First-principles data

Calculations on trigonal Ag2AlCu (space group P3m1) (at p = 5 GPa) with GGA-PBE yield an average volume per atom of 15.2 Å³ per atom.
Calculations on SnGe (space group F-43m) with GGA-PBEsol yield an average volume per atom of 28.6 Å³ per atom.
Calculations on ScCuS2 (space group P3m1) with PET-OMAD-S (machine-learned potential) yield an average volume per atom of 17.5 Å³ per atom. In experiments on it, the volume is 18.40 Å³/atom (diffraction).
Calculations on monoclinic ordered GeS0.5Se0.5 (space group P21/m) (uniaxially strained by -2.4% along [100]) with rev-vdW-DF2 yield an average volume per atom of 22.0 Å³ per atom.
With GGA-PBE, we obtain for SiGeO4 (space group Cmmm) an average volume per atom of 8.9 Å³ per atom.
With LAK, we obtain for LaAgOS (space group P3m1) (remark: doubtful: this method may have relaxed the cell to another structure than the given one) an average volume per atom of 23.1 Å³ per atom. As measured, LaAgOS (P4/nmm) has a volume of 18.74 Å³/atom (diffraction).
With SevenNet-l3i5 (machine-learned potential), we obtain for Hf2GeSiO8 (space group Pmmm) an average volume per atom of 10.8 Å³ per atom.
Calculations on trigonal AlC2Nb (space group P3m1) with PET-OMat-S (machine-learned potential) yield an average volume per atom of 12.3 Å³ per atom.
With PET-MAD-S 1.6 (machine-learned potential), we obtain for monoclinic ordered Sc0.875In0.125N (space group C2/m) (+1% (010) biaxial strain) an average volume per atom of 11.6 Å³ per atom.
Calculations on hexagonal Cs2Se (space group P63/mmc) with r²SCAN yield an average volume per atom of 41.8 Å³ per atom.
Calculations on monoclinic GeN4SnZn2 (space group Pc) (-0.5% (010) biaxial strain) with GGA-PBE yield an average volume per atom of 12.7 Å³ per atom.
Calculations on rhombohedral BiLiO6Ti2 (space group R3) with r²SCAN yield an average volume per atom of 11.4 Å³ per atom.
With GGA-PBEsol, we obtain for rhombohedral O6PbSnY2 (space group R32) an average volume per atom of 14.9 Å³ per atom.
Calculations on tetragonal Ag4GdLaSn4 (space group P4mm) (+2% (110) biaxial strain) with GGA-PBEsol yield an average volume per atom of 24.0 Å³ per atom.
With GGA-PBEsol, we obtain for monoclinic AsBi4IO4 (space group C2/m) (uniaxially strained by +0.75% along [001]) an average volume per atom of 19.6 Å³ per atom.
Calculations on trigonal Cu2GaInO4 (space group P-3m1) with GGA-PBE yield an average volume per atom of 12.9 Å³ per atom.
With EAM (force field), we obtain for trigonal NiPd (space group P-3m1) an average volume per atom of 13.2 Å³ per atom.
Calculations on breithauptite (NiSb) (-1% (0001) biaxial strain) with GGA-PBEsol yield an average volume per atom of 16.7 Å³ per atom. When unstrained NiSb (P63/mmc) is measured, the volume is 17.22 Å³/atom (diffraction).
With DFT-LDA, we obtain for trigonal Hg2IP (space group P3m1) an average volume per atom of 29.8 Å³ per atom.
Calculations on rhombohedral O8SnW3 (space group R-3) with GGA-PBEsol yield an average volume per atom of 11.5 Å³ per atom.
With GGA-PBEsol, we obtain for cubic IrZr (space group Pm-3m) an average volume per atom of 17.4 Å³ per atom. Measurements on it find a volume of 18.26 Å³/atom (diffraction).
Calculations on hexagonal Pt5Y (space group P6/mmm) with GGA-PBEsol yield an average volume per atom of 17.7 Å³ per atom.
With MACE-MPA-0 (machine-learned potential), we obtain for Zn3SSeTe (space group Cm) an average volume per atom of 24.3 Å³ per atom.
With PET-MAD-S 1.6 (machine-learned potential), we obtain for rhombohedral N7NbTi6 (space group R-3m) an average volume per atom of 9.7 Å³ per atom.
Calculations on WHfO4 (space group Cmmm) with DFT-LDA yield an average volume per atom of 11.6 Å³ per atom.
With PBE+U, we obtain for Fe2Al2As2O9 (space group Pbam) an average volume per atom of 12.8 Å³ per atom.
Calculations on orthorhombic Si4Ta5TiZr2 (space group Cmm2) with MACE-MPA-0 (machine-learned potential) yield an average volume per atom of 16.9 Å³ per atom.
Calculations on Mn2Co4GeSb (space group R-3m) (-2% biaxial strain in the (0001) plane) with DFT-LDA yield an average volume per atom of 11.5 Å³ per atom.
Calculations on InGaO3 (space group R32) (-2.4% biaxial strain in the (0001) plane) with RPBE yield an average volume per atom of 11.8 Å³ per atom. Experimentally, unstrained InGaO3 (P63/mmc) has a volume of 11.42 Å³/atom (diffraction).
With r²SCAN, we obtain for trigonal GeSe3Sn2 (space group P-3m1) an average volume per atom of 25.3 Å³ per atom.
Calculations on 1T-IrTe2 (uniaxially strained by +2.25% along [11-20]) with PBE+D3(BJ) yield an average volume per atom of 23.8 Å³ per atom. Measurements on unstrained IrTe2 (C2) find a volume of 23.77 Å³/atom (100 K, diffraction).
Calculations on rhombohedral C2N3Ti5 (space group R-3m) (-2% (0001) biaxial strain) with MACE-MPA-0 (machine-learned potential) yield an average volume per atom of 9.5 Å³ per atom.